Computed values

According to GGA-PBE, cubic PtSi [Pm-3m] has a bulk elastic modulus of 184 GPa.

According to MACE-MPA-0+D3(BJ) (machine-learned potential), tetragonal Hf2ZrSnS8 [I-42m] (remark: doubtful: the cell is unstable against strain in DFT) has a bulk elastic modulus of 105 GPa.

At the PET-OMat-S (machine-learned potential) level, SnSi4Ge5 [I-4m2] shows a bulk elastic modulus of 65 GPa.

At the EAM (force field) level, rhombohedral CuAl4 [R-3m] shows a bulk elastic modulus of 86 GPa.

According to PET-OMat-S (machine-learned potential), orthorhombic Ru4IrNi3 [Fmm2] has a bulk elastic modulus of 257 GPa.

As measured, Si (R-3) has a bulk modulus of 108 GPa (Si-XII (r8), pressure derivative fixed at 5, compression). At the PET-OMAD-S (machine-learned potential) level, R8 Si shows a bulk elastic modulus of 82 GPa.

As measured, HfN (Fm-3m) has a bulk modulus of 260 GPa. According to GGA-PBEsol, rock-salt HfN [Fm-3m] has a bulk elastic modulus of 293 GPa.

As measured, MgTiO3 (R-3) has a bulk modulus of 161 GPa (single crystal, high-pressure single-crystal X-ray diffraction). At the rigid-ion Morse (force field) level, rhombohedral MgTiO3 [R3m] (remark: doubtful: the cell is unstable against strain in DFT) shows a bulk elastic modulus of 140 GPa.

According to SevenNet-l3i5 (machine-learned potential), AlCu [P4/mmm] (remark: doubtful: it relaxed to a cell whose proportions differ from the given one's by over 8%) has a bulk elastic modulus of 114 GPa.

According to GGA-PBE, trigonal CeCuGeH [P-3m1] (with the lattice vectors of CeCuSnH) has a bulk elastic modulus of 44 GPa.

According to PET-OMat-S (machine-learned potential), rhombohedral CoNiGe4 [R-3m] has a bulk elastic modulus of 123 GPa.

Measurements on MgO (Fm-3m) find a bulk modulus of 160 GPa (cubic). At the GGA-PBE level, rock-salt MgO shows a bulk elastic modulus of 152 GPa.

According to GGA-PBEsol, cubic perovskite KPbBr3 [Pm-3m] has a bulk elastic modulus of 22 GPa.

According to PET-OMat-S (machine-learned potential), TiZn2 [I4/mmm] has a bulk elastic modulus of 96 GPa.

According to PET-OMat-S (machine-learned potential), B2 RuZr [Pm-3m] (on the lattice of CuZr) has a bulk elastic modulus of 184 GPa.

According to GGA-PBEsol, LiIrGa2 [Fm-3m] has a bulk elastic modulus of 142 GPa.

According to MACE-MPA-0 (machine-learned potential), trigonal Ga2AlAs3 [P3m1] has a bulk elastic modulus of 71 GPa.

At the PET-OMat-S (machine-learned potential) level, orthorhombic HfMnGa2 [Cmmm] shows a bulk elastic modulus of 93 GPa.

According to GGA-PBE, tetragonal ZrCuPb2 [P4/nmm] has a bulk elastic modulus of 77 GPa.

According to SevenNet-0 (machine-learned potential), trigonal Ge7C [P3m1] (remark: doubtful: it relaxed to a cell whose proportions differ from the given one's by over 8%) has a bulk elastic modulus of 62 GPa.

At the LDA level, trigonal Zn2PBr [P3m1] shows a bulk elastic modulus of 47 GPa.

According to MACE-MPA-0+D3(BJ) (machine-learned potential), monoclinic Ga2Al3N2As3 [Cm] (remark: doubtful: it relaxed to a cell whose proportions differ from the given one's by over 8%) has a bulk elastic modulus of 90 GPa.

Experiment gives Ge (4-coordinated, Fd-3m) a bulk modulus of 75 GPa. According to GFN1-xTB (tight binding), Ge [Ia-3] has a bulk elastic modulus of 63 GPa.

According to optB88-vdW, trigonal AuCuSn2 [P-3m1] has a bulk elastic modulus of 74 GPa.

At the GGA-PBEsol level, InAlPSb [P3m1] shows a bulk elastic modulus of 59 GPa.

Measurements on ZrGeO4 (I41/a) find a bulk modulus of 238 GPa (high-pressure angle-dispersive powder X-ray diffraction). At the PBEsol+U level, tetragonal ZrGeO4 [I-4m2] shows a bulk elastic modulus of 171 GPa.

In the lab, AgCl (Fm-3m) shows a bulk modulus of 44 GPa (adiabatic). At the GFN1-xTB (tight binding) level, hexagonal AgCl [P6_3mc] shows a bulk elastic modulus of 41 GPa.

At the PET-MAD-S 1.6 (machine-learned potential) level, trigonal Al2AsSb [P3m1] shows a bulk elastic modulus of 59 GPa.

At the PET-OMat-S (machine-learned potential) level, trigonal Ni2Co3AgAl6 [P-3m1] shows a bulk elastic modulus of 146 GPa.

According to MACE-MPA-0 (machine-learned potential), Mg7ZnSe8 [Cmmm] has a bulk elastic modulus of 63 GPa.

When unstrained La2O3 (A-type hexagonal, P-3m1) is measured, the bulk modulus is 113 GPa. At the GGA-PBE level, trigonal La2O3 [P-3m1] (with the lattice vectors of Gd2O3) shows a bulk elastic modulus of 197 GPa.

At the GGA-PBEsol level, hexagonal Ca3SeTe2 [P-6m2] shows a bulk elastic modulus of 43 GPa.